Computed values

SevenNet-l3i5+D3(BJ) (machine-learned potential) gives Sr2Mg3O5 in Immm (+1.6% uniaxial strain along [001]) a volume of 13.1 Å³/atom.

r2SCAN predicts that ordered Cs0.5Rb0.5GeF3 in Pm has a calculated smallest direct gap of 4.123 eV.

r2SCAN predicts that SnPd2La2As in P-6m2 (at 2 GPa) has a lowest optical phonon at the zone centre (negative if imaginary) of 28.15 cm⁻¹.

r2SCAN predicts that AgAu5 in P-62m (+2.25% shear strain between [0001] and [11-20]) (remark: without LO-TO splitting) has a highest zone-center phonon of 144 cm-1.

PBEsol+D3(BJ) predicts that ZnBaO2 in Cmcm has a volume of 15.0 Å³/atom. In the lab, ZnBaO2 (P3121) shows a volume of 17.00 Å³/atom (diffraction).

EAM (force field) predicts that Mo8Ta in I4/mmm (+1.5% shear strain between [001] and [100]) has a lowest optical phonon at the zone centre (negative if imaginary) of 112.4 cm⁻¹.

PBEsol gives Au6ZrSc in P4/mmm a bulk modulus of 147 GPa.

r2SCAN predicts that SnGe2SiO8 in Immm has a transverse speed of sound in a polycrystal of 4.665 km/s and an elastic Debye temperature of 725.5 K.

PET-MAD-S 1.6 (machine-learned potential) gives LiC2HO2 in P-1 a volume of 9.8 Å³/atom. Experiment gives LiC2HO2 (P-1) a volume of 9.79 Å³/atom (120 K, diffraction).

r²SCAN+SOC predicts that ZnIr3 in P4/mmm has a density of states within about 0.2 eV of the Fermi level of 0.669 states/eV per atom.

HSE06 gives Hf2Zr3Ga in P4/mmm (remark: doubtful: it includes the strain energy of another functional's geometry) a formation energy of -0.15 eV/atom.

rev-vdW-DF2 gives Cu2TeBr6 in R-3 (+2.4% uniaxial strain along [1-100]) a calculated smallest direct gap of 0.935 eV.